Calculated properties

We ran PBEsol on TaNbVN$_3$ (tantalum niobium vanadium nitride) [P3m1] (+0.5% biaxial strain in the (0001) plane) and found that its atomic volume is 10.0 Å³ per atom.
When the Ru-Rh compound RuRh$_8$ [I4/mmm] (+2% biaxial strain in the (001) plane) is calculated with PET-OMAD-S (machine-learned potential), the atomic volume is 13.8 Å³ per atom.
We ran HISS on the Ba-Eu-Ir-Zn compound BaEuIrZn$_6$ [P3m1] and found that its D(E) averaged from about 0.2 eV below to about 0.2 eV above E$_F$ is 0.396 states/eV per atom, its spin polarisation of the electronic states near the Fermi level is 4.68 % and its largest local magnetic moment (spin contribution) is 7.012 μ_B.
When the Ti-Cr compound Ti$_5$Cr$_3$ [P4/mmm] is calculated with PBEsol, the D(E) averaged from about 0.2 eV below to about 0.2 eV above E$_F$ is 1.697 states/eV per atom.
When Zn3STe2 [P3m1] is calculated with HSE06, the atomic volume is 25.9 Å³ per atom.
When Hf2MoMn3 [R-3m] is calculated with r2SCAN+SOC (remark: doubtful), the calculated band-gap energy is 0.00 eV.
We ran LAK on the Mo-Rh-Co compound MoRh$_3$Co$_2$ [P-6m2] (remark: doubtful: it includes the strain energy of another functional's geometry) and found that its formation energy is -0.01 eV per atom.
We ran r2SCAN on Mg$_2$CdZnSe$_4$ (magnesium cadmium zinc selenide) [I-42m] and found that its a is 5.939 Å, its lattice constant c is 11.75 Å, its D$_{calc}$ is 4.348 g/cm3 and its mean NN distance is 2.514 Å.
We ran HSEsol on the Hf-Ta compound HfTa [Pm-3m] (remark: without LO-TO splitting) and found that its maximum zone-center phonon frequency (no LO-TO splitting) is 137 cm^-1.
We ran PBEsol on Pb$_2$MgZn$_3$S$_6$ (lead magnesium zinc sulfide) [Pm] and found that its formation energy is -0.75 eV per atom.
When C$_{12}$H$_{12}$Cl$_4$N$_2$Pd [P-1] is calculated with rev-vdW-DF2 (remark: doubtful), the harmonic mean of the directional hole effective masses is 2.674 m₀.
When MgIn2SiSn2 [Ibam] (on the lattice of MgIn2GaSn2) is calculated with LDA, the D(E) averaged from about 0.4 eV below to about 0.4 eV above E$_F$ is 0.385 states/eV per atom.
When TiMoSe$_4$ (titanium molybdenum selenide) [Cmm2] is calculated with SCAN+rVV10, the D(E) averaged from about 0.2 eV below to about 0.2 eV above E$_F$ is 0.523 states/eV per atom.
When ZnHgCd$_2$SeTe$_3$ [Pmm2] is calculated with PBEsol, the Voigt–Reuss–Hill shear modulus is 16.18 GPa, the Hill Young's modulus E$_H$ is 43.45 GPa, the ν$_H$ is 0.343, the speed of sound (longitudinal, polycrystalline) is 3.266 km/s and the S-wave velocity of the polycrystalline material is 1.598 km/s.
We ran r2SCAN on TaAg$_3$SSe$_3$ [R3m] (-1% biaxial strain in the (11-20) plane) and found that its calculated E$_g$^dir is 2.350 eV.
We ran PBEsol on ScMnCl5 [C2/c] (spins 90° spiral) and found that its magnetization M is 0.00 μB/atom.
We ran PET-OMat-S (machine-learned potential) on tetragonal InTlTe$_2$ [I4/mcm] (-3% biaxial strain in the (100) plane, other dimensions held) and found that its E(ε) − E(0) is 9.620 meV per atom and its average in-plane stress (tensile positive) is -1.622 GPa.
When rhombohedral CdUO$_4$ (+4.5% biaxial strain in the (0001) plane) is calculated with HSE06, the calculated band-gap energy is 3.53 eV.
When CaAgGe (calcium silver germanide) [P6$_3$/mmc] is calculated with PBEsol, the elastic stiffness coefficient c$_{33}$ is 56.51 GPa, the elastic stiffness coefficient c$_{44}$ is 38.79 GPa, the ν$_H$ is 0.230, the speed of sound (longitudinal, polycrystalline) is 4.416 km/s, the S-wave velocity of the polycrystalline material is 2.615 km/s and the Debye temperature from elastic constants is 312.9 K.
When Mo$_2$Sc$_2$BC$_2$ [P1] is calculated with r2SCAN, the atomic volume is 13.4 Å³ per atom.
When Zn$_4$HgS$_2$Te$_3$ [R3m] (+1% biaxial strain in the (0001) plane, other dimensions held) is calculated with r2SCAN, the E(ε) − E(0) is 1.773 meV per atom and the average in-plane stress (tensile positive) is 1.153 GPa.
We ran r2SCAN on Cr3Si-type Nb$_3$Si (+0.8% uniaxial strain along [001]) and found that its calculated band-gap energy is 0.00 eV. In the lab, unstrained Nb3Si (A15, Pm-3n) shows a band gap of 0 eV (a metal, no gap).
When Mo2VReS8 [Imm2] is calculated with TASK, the calculated band-gap energy is 0.67 eV.
We ran HSE06+D3 on C$_4$O$_2$S$_4$ [P2$_1$/c] (at 0.5 GPa) and found that its atomic volume is 17.0 Å³ per atom. Measurements on C4O2S4 (P21/c) at ambient pressure find a volume of 17.27 Å³/atom (293 K, diffraction).
When the Ru-Co-Cu compound RuCo$_5$Cu$_2$ [Immm] (+1.5% shear strain between [001] and [100]) is calculated with PBEsol, the D(E) averaged from about 0.2 eV below to about 0.2 eV above E$_F$ is 1.245 states/eV per atom, the spin polarisation of the electronic states near the Fermi level is -43.35 %, the largest local magnetic moment (spin contribution) is 1.566 μ_B, the E(ε) − E(0) is 1.209 meV per atom and the shear component of the stress tensor is 2.314 GPa.
When the Sr-Ir-Ni compound SrIrNi [Imma] (+0.8% uniaxial strain along [100]) is calculated with HSE06, the atomic volume is 17.8 Å³ per atom.
When Mo$_2$LaSiGeC [P4mm] is calculated with r2SCAN, the atomic volume is 16.7 Å³ per atom.
We ran r2SCAN+rVV10 on Mg$_3$Be$_2$Se$_2$Te$_3$ [R3m] (-2% biaxial strain in the (0001) plane) and found that its calculated band-gap energy is 1.78 eV.
We ran HSE06 on HfRuGe (hafnium ruthenium germanide) [P-6m2] and found that its formation energy is -0.69 eV per atom.
We ran GLLB-SC on CsBe4As3 [P4/mmm] (+3% uniaxial strain along [001]) and found that its harmonic mean of the directional hole effective masses is 0.312 m₀.
When the Ag-Pd-Sn compound AgPdSn [F-43m] is calculated with PBEsol, the elastic stiffness coefficient c$_{44}$ is 8.68 GPa, the ν$_H$ is 0.460, the speed of sound (longitudinal, polycrystalline) is 3.590 km/s, the S-wave velocity of the polycrystalline material is 0.977 km/s and the Debye temperature from elastic constants is 122.1 K.
When LuNbO$_4$ (lutetium niobium oxide) [I4$_1$/a] (on the lattice of LuBiO4) is calculated with BEEF-vdW, the conduction-band effective mass is 2.10 m₀.